Computed values

## rhombohedral CsICl$_{6}$ (R$\bar{3}$, #148)
PBEsol results
photon energy at which the absorption coefficient reaches 10 μm⁻¹: 2.509 eV
reflectivity at 589 nm: 22.63 %
refractive index at a wavelength of 589 nm: 2.815
imaginary part of the refractive index at 589 nm: 0.000
refractive index at a wavelength of 193 nm: 1.353
imaginary part of the refractive index at 193 nm: 0.001

## tetragonal Pt$_{2}$NiGa (P4/mmm, #123)
LDA results
mean atomic volume: 13.2 Å³ per atom

## orthorhombic Fe$_{3}$Co$_{3}$PdNi$_{5}$ (Pmm2, #25), at 16 GPa
EAM (force field) results
mean atomic volume: 10.6 Å³ per atom

## NbNO2F6 (C2/m), at 1.5 GPa
DD-RSH-CAM results
theoretical lowest direct band-gap energy E$_{dir}$: 10.04 eV

## trigonal VMo$_{3}$S$_{7}$Se (P3m1, #156)
rVV10 results
incompressibility: 55 GPa

## CuNCO (Cm), +1.2% uniaxial strain along [010]
r²SCAN+rVV10 results
mean atomic volume: 12.6 Å³ per atom

## CoPd4Zn (P4/mmm)
r²SCAN results
remark: doubtful: the cell isn't fully relaxed
net spin moment: 0.48 μB per atom

## cubic RaCaScBiO$_{6}$ (F$\bar{4}$3m, #216)
PET-MAD-S 1.6 (machine-learned potential) results
lowest zone-center optical phonon frequency (negative if imaginary): -190.5 cm-1

## trigonal ZnSnS (P3m1, #156), on the lattice of HgSnS
TASK results
DOS near E$_{F}$ (about ±0.2 eV): 0.320 states/eV per atom
average Fermi velocity: 5.732 10⁵ m/s

## cubic MnNi$_{3}$S$_{4}$ (P$\bar{4}$3m, #215)
vdW-DF-C09 results
Poisson's ratio (Hill): 0.333
polycrystalline longitudinal sound velocity: 4.923 km s⁻¹
shear sound speed (polycrystalline): 2.465 km s⁻¹
elastic Debye temperature θ$_{D}$: 324.9 K

## trigonal Ga$_{2}$InAs$_{2}$Sb (P3m1, #156)
PBEsol results
remark: doubtful: differences from other cells or methods may come from unequal k-meshes, smearings or other settings
VRH shear modulus G: 30.73 GPa
aggregate Young's modulus Y (VRH): 78.26 GPa
second-order elastic constant C$_{11}$: 100.4 GPa
second-order elastic constant C$_{12}$: 38.69 GPa
second-order elastic constant C$_{13}$: 29.10 GPa
second-order elastic constant C$_{33}$: 124.3 GPa

## trigonal Mg$_{3}$Zn$_{3}$Se$_{5}$Te (P3m1, #156)
PBEsol results
ΔE$_{f}$: -0.88 eV per atom

## triclinic Cu$_{2}$HPSe$_{4}$ (P1, #1)
r²SCAN results
ΔE$_{f}$: -0.14 eV per atom

## Cs6OSe2 (P-3m1), at 1 GPa
mBEEF results
conduction-band effective mass: 0.48 m0

## monoclinic Co$_{3}$Ni$_{2}$Cu (C2/m, #12)
SevenNet-0 (machine-learned potential) results
ΔE$_{f}$: 0.06 eV per atom

## orthorhombic IrPtNi$_{2}$Si$_{5}$ (Imm2, #44)
PBEsol results
ΔE$_{f}$: -0.45 eV per atom

## tetragonal Ru$_{2}$NiSi$_{2}$ (I4mm, #107)
LDA results
remark: doubtful: the average over energy may be far from the value at the Fermi level itself, and can even change the other way
DOS near E$_{F}$ (about ±0.2 eV): 0.805 states/eV per atom

## triclinic In$_{2}$AlGaSe$_{4}$ (P1, #1)
PBEsol results
photon energy at which the absorption coefficient reaches 10 μm⁻¹: 1.687 eV
reflectivity at 589 nm: 39.87 %
refractive index at a wavelength of 589 nm: 4.119
imaginary part of the refractive index at 589 nm: 1.094
refractive index at a wavelength of 193 nm: 1.514
imaginary part of the refractive index at 193 nm: 1.986

## D019 Fe3Ge (P63/mmc)
TASK results
DOS near E$_{F}$ (about ±0.2 eV): 0.501 states/eV per atom
spin polarization ratio near the Fermi energy: -34.90 %
highest spin magnetic moment among all atomic sites: 2.755 μ_B
experiment: ordered moment = 2 μB (hexagonal kagome, Mn3Sn type, for Fe)

## monoclinic CsHTe (P2$_{1}$/m, #11), at 2 GPa
PBEsol+D3(BJ)-ATM+SOC results
mean atomic volume: 27.4 Å³ per atom

## triclinic C$_{13}$H$_{12}$Cl$_{2}$N$_{2}$OZn (P$\bar{1}$, #2)
MS0 results
remark: doubtful
conduction-band effective mass: 5.92 m0

## tetragonal Sr$_{2}$Pt$_{3}$LiSb$_{4}$ (P$\bar{4}$m2, #115)
HSE06 results
DOS near E$_{F}$ (about ±0.2 eV): 0.300 states/eV per atom

## hexagonal BaCaPH (P6$_{3}$mc, #186)
optB88-vdW results
lowest zone-center optical phonon frequency (negative if imaginary): 59.76 cm-1

## orthorhombic TaMoRuCo$_{4}$Rh (Amm2, #38), +3% uniaxial strain along [100]
BLYP results
DOS near E$_{F}$ (about ±0.2 eV): 0.854 states/eV per atom

## RuNiCo4 (C2/m)
r²SCAN results
theoretical electronic band gap: 0.00 eV

## tetragonal BiSO (I4/mmm, #139)
HSE06 results
theoretical lowest direct band-gap energy E$_{dir}$: 1.730 eV

## Ti3NbCo2 (P4/mmm)
HSE06 results
lowest zone-center optical phonon frequency (negative if imaginary): 103.2 cm-1

## SiO2 (P6322), -2% uniaxial strain along [1-100]
HSE06 results
a-axis lattice constant: 5.011 Å
cell length c: 8.574 Å
theoretical density: 2.124 g/cm³
avg. NN distance r$_{NN}$: 1.604 Å
shortest O nearest-neighbour distance: 1.601 Å
first-shell O bond distance (max.): 1.609 Å
experiment: unstrained SiO2 (phase not stated): density = 2.65 g/cm³ (crystalline); unstrained SiO2 (β-tridymite (intermediate), P6322): a = 5.01 Å

## orthorhombic NiAuSn$_{8}$ (C222, #21), -1% biaxial strain in the (001) plane
PBEsol results
theoretical electronic band gap: 0.00 eV

## tetragonal Pb$_{2}$LiCuS$_{2}$F$_{2}$ (P$\bar{4}$m2, #115), -1.2% biaxial strain in the (001) plane
PBE0-1/3 results
theoretical electronic band gap: 3.28 eV

## tetragonal Y$_{6}$Al$_{3}$O$_{2}$ (I4/mmm, #139), on the lattice of Y6In3O2
SevenNet-l3i5 (machine-learned potential) results
second-order elastic constant C$_{44}$: 8.73 GPa
Poisson's ratio (Hill): 0.360
polycrystalline longitudinal sound velocity: 4.467 km s⁻¹
shear sound speed (polycrystalline): 2.090 km s⁻¹
elastic Debye temperature θ$_{D}$: 238.5 K

## tetragonal Ca$_{2}$HfTiO$_{6}$ (I4/m, #87)
vdW-DF2 results
mean atomic volume: 12.8 Å³ per atom